{"formula": "HfTiCl8", "sg": "P2", "case": "+1.5% uniaxial strain along [001]", "xc": "PBE+D3(BJ)", "static dielectric constant ε0": 6.2}
{"formula": "GaInSc2O6", "sg": "P-3m1, trigonal", "case": "+1.5% uniaxial strain along [0001], other dimensions held", "xc": "DFT-PBE", "static dielectric constant ε0": 36.7}
{"formula": "Mg5ZnO6", "sg": "Cmmm", "case": "at 5 GPa", "xc": "DFT-PBEsol", "static dielectric constant ε0": 10.7}
{"formula": "4H-ZnS", "case": "+4.5% shear strain between [11-20] and [1-100]", "xc": "DFT-PBEsol", "static dielectric constant ε0": 9.0, "experiment": "unstrained ZnS (F-43m): static permittivity 8.9 (300 K, oscillator fit to infrared reflectivity)"}
{"formula": "ZnMg3O4", "sg": "Cmmm, orthorhombic", "case": "+2.4% biaxial strain in the (001) plane, other dimensions held", "xc": "DFT-PBE", "static dielectric constant ε0": 18.6}
{"formula": "rock-salt CaS", "sg": "Fm-3m", "case": "-1% uniaxial strain along [001]", "xc": "DFT-PBE", "static dielectric constant ε0": 12.0, "experiment": "unstrained CaS (Fm-3m): static permittivity 9.3"}
{"formula": "Al4P3As", "sg": "I-42m", "case": "+1% biaxial strain in the (001) plane", "xc": "DFT-PBEsol", "remark": "doubtful", "static dielectric constant ε0": 10.9}
{"formula": "wurtzite GaN", "sg": "P6_3mc, hexagonal", "case": "-1.5% biaxial strain in the (0001) plane", "xc": "DFT-PBEsol", "static dielectric constant ε0": 10.1, "experiment": "unstrained GaN (wurtzite, P63mc): static permittivity 8.9 (298 K)"}
{"formula": "K5RbS6", "sg": "Amm2", "case": "-1.5% biaxial strain in the (100) plane", "xc": "DFT-PBE", "static dielectric constant ε0": 5.9}
{"formula": "Cs2RbF3", "sg": "I4/mmm", "case": "+1.2% biaxial strain in the (110) plane", "xc": "DFT-PBE", "static dielectric constant ε0": 11.8}
{"formula": "SnHf3O8", "sg": "P-43m, cubic", "xc": "DFT-r2SCAN", "remark": "doubtful: two programs disagree under PBEsol", "static dielectric constant ε0": 35.0, "experiment": "SnHf3O8 (alloy, Pbcn): static permittivity 13 (dielectric measurement)"}
{"formula": "SrBa3Te4", "sg": "Pm-3m, cubic", "case": "+1% uniaxial strain along [110]", "xc": "DFT-PBEsol", "static dielectric constant ε0": 13.3}